Computed values

monoclinic Mn1 Te2 Zn1 in Cm, +0.75% (010) biaxial strain by DFT (PBE) → net magnetization 0.00 μB/atom
perovskite-type GdRh₃B by DFT (r2SCAN) → net magnetization 1.27 μB/atom; vs expt.: saturation moment per atom 1.384 μB (cubic perovskite, powder, in a saturating field, SQUID magnetometry)
orthorhombic O4 Ti1 V1 in Cmmm by HSE06+D3(BJ)-ATM → net magnetization 0.17 μB/atom
orthorhombic Fe2 In2 O9 Sr4 in Fmmm by DFT (r2SCAN) → net magnetization 0.00 μB/atom
Rb2Co3SnF12 in R-3m by PBE+U → net magnetization 0.50 μB/atom
monoclinic C4 Cr1 Nb1 Ta2 V2 in Pm by AM05 → net magnetization 0.00 μB/atom
cubic Ba2 Fe1 O6 Zr1 in Fm-3m, at 12 GPa by DFT (PBE) (remark: doubtful) → net magnetization 0.20 μB/atom
rhombohedral Mn3 N1 Sn1 in R-3m, +0.5% (0001) biaxial strain by DFT (PBE) → net magnetization 0.00 μB/atom; vs expt.: unstrained Mn3 N1 Sn1 (perovskite, Pm-3m): saturation moment per atom 0.396 μB (ferromagnetic, per Mn atom)